Computed values

BeAl2C2 (Ibca)
functional: HSEsol
calculated minimum direct band gap: 1.21 eV
mass density: 2.91 g cm⁻³
formation energy with respect to competing phases: 74 meV/atom

lithium iron dioxide (C2/m), ion: Li, by: vacancy, directions: 1
functional: HSE06 (on a learned potential's structures, which DFT didn't relax again where its forces were small, with any size correction from that potential's own relaxations, and in HSE06's lattice)
HSE06 hybrid-functional diffusion barrier of lithium vacancies along the easiest route: 0.17 eV

palladium difluoride (Pbca)
functional: HSE06 hybrid DFT
calculated minimum direct band gap: 2.88 eV
calculated E_g (with SOC): 2.80 eV
mass density: 5.04 g cm⁻³
formation energy with respect to competing phases: 14 meV/atom
measured: PdF2 (phase not stated): density 5.8 g/cm³ (293 K)

Sr2Ta2O7 (Cmcm)
functional: DD-RSH-CAM with spin-orbit coupling
calculated smallest vertical gap relative to the band gap E_g, both from DD-RSH-CAM: 0.00 eV

Sc3O4 (Cmcm)
functional: r2SCAN meta-GGA
mass density: 4.26 g cm⁻³
formation energy with respect to competing phases: 54 meV/atom
cohesive energy E_c: 6.97 eV atom⁻¹
density of states at the Fermi level: 0.20 per eV per atom

YInO2 (R-3m)
functional: r2SCAN+rVV10
rigidity modulus: 20 GPa
elastic modulus: 55 GPa

Al16O23 (P1)
functional: derived from HSE06, and from the study of self-trapping (r2SCAN+rVV10, with the carrier's self-interaction removed)
calculated band gap E_g less the depth of the STH state: 1.65 eV

KCu3O4 (Pm-3n), (110) surface
functional: r2SCAN+U+rVV10
surface energy: 0.5 J/m²

Ba6AsH6I3 (R-3m)
functional: r2SCAN meta-GGA
compression modulus: 27 GPa

VF5 (I4)
functional: r2SCAN+rVV10
volume per atom: 13 Å^3/atom
measured: VF5 (Pnma): volume 14.16 Å³/atom (diffraction)

full-Heusler Fe2TiGe, (100) surface plane, no spin
functional: r2SCAN meta-GGA
remark: may be polar
surface energy: 3.2 J/m²

Mn10AlSi9N20 (P1)
functional: r2SCAN meta-GGA
net magnetic moment μ: 0.0 Bohr magnetons per atom

Cs2LiCuTe2 (Ibam)
functional: r2SCAN+rVV10
compression modulus: 22 GPa

RhCdSn (Fddd), (011) surface plane
functional: r2SCAN meta-GGA
r2SCAN-calculated energy of nondissociative adsorption of H2: -0.40 eV

Re9Al8Si10 (P4/nmm)
functional: r2SCAN meta-GGA
net magnetic moment μ: 0.0 Bohr magnetons per atom

LuVO3 perovskite
functional: r2SCAN meta-GGA
mass density: 8.36 g cm⁻³
formation energy with respect to competing phases: -13 meV/atom
cohesive energy E_c: 6.77 eV atom⁻¹

Zr3SiO8 (I-42m)
functional: r2SCAN meta-GGA
volume per atom: 11 Å^3/atom

Cr2Zr2SnO12 (Pbcn)
functional: r2SCAN meta-GGA
formation energy: -2.4 eV atom⁻¹

Ga2AlN3 (I-4m2)
functional: r2SCAN meta-GGA
mass density: 5.21 g cm⁻³
formation energy with respect to competing phases: 14 meV/atom
cohesive energy E_c: 4.89 eV atom⁻¹

ordered Sr0.5Ca0.5O (I4_1/amd)
functional: HSE06 hybrid DFT
calculated electronic band gap: 5.0 eV

NaBC7 (Pmm2)
functional: r2SCAN meta-GGA
volume per atom: 11 Å^3/atom

Pd3Pb3Bi4 (P4/m)
functional: r2SCAN meta-GGA
rigidity modulus: 17 GPa
elastic modulus: 48 GPa

Ta9W (Cmmm)
functional: r2SCAN+rVV10
calculated electronic band gap: 0.0 eV

tungsten(IV) oxide (P2_1), (320) surface plane
functional: r2SCAN+U
remark: may be polar
surface energy: 1.8 J/m²

antiperovskite Ca3PN (Pnma), start: r²SCAN
functional: G0W0 from r2SCAN
min. E_g^dir (G0W0, r2SCAN start): 2.50 eV
G₀W₀/r²SCAN gap difference E_g(direct) − E_g(fundamental): 0.00 eV

LuHf2O5I (P2_1/c)
functional: DD-r2SCANH with spin-orbit coupling
calculated electronic band gap: 4.7 eV

TiRuO4 (Cmmm), (100) surface plane
functional: RPBE
NH3 adsorption energy (RPBE): -0.64 eV

AuScO2 (R-3m)
functional: r2SCAN meta-GGA
compression modulus: 150 GPa

Bi16O7SF32 (P1), (01-1) surface
functional: r2SCAN+rVV10
surface energy: 0.5 J/m²

CaN4 (I4_1/amd), face: (0 0 1)
functional: r2SCAN+rVV10, with faces that a learned potential relaxed and DFT didn't
5 nm particle formation energy from slabs optimized with a machine learning potential rather than DFT: -0.333 eV atom⁻¹

BaIrO4 (P-1)
functional: r2SCAN meta-GGA
remark: the magnetic order is undecided
net magnetic moment μ: 0.0 Bohr magnetons per atom

HfTaSi (P-62m), (10-10) surface plane
functional: r2SCAN meta-GGA
surface energy: 2.3 J/m²